Computed values

With PBE+D3(BJ), we obtain for GaAlO3 in R3m (-1% biaxial strain in the (0001) plane) a strain normal to the (0001) plane of 2.077 %.
Calculations on aluminum arsenide (AlAs) (uniaxial strain ε = -1.2% along [110]) with DFT (LDA) (remark: doubtful) yield a mean electron mass of 0.32 m_e. Experimentally, unstrained AlAs (F-43m) has an electron mass of 0.71 m_e (density-of-states, X minimum).
Calculations on defect chalcopyrite CdAl2Se4 in I-4 with PET-OMAD-S (machine-learned potential) yield a volume of 25 Å³/atom. In the lab, CdAl2Se4 (I-4) shows a volume of 25.20 Å³/atom (diffraction).
With PBE+D3(BJ), we obtain for 2H-SnS2 in P-3m1 a bulk modulus of 36 GPa. Experiment gives it a bulk modulus of 29 GPa (berndtite, single crystal, linear P-V fit to 5 GPa, static compression).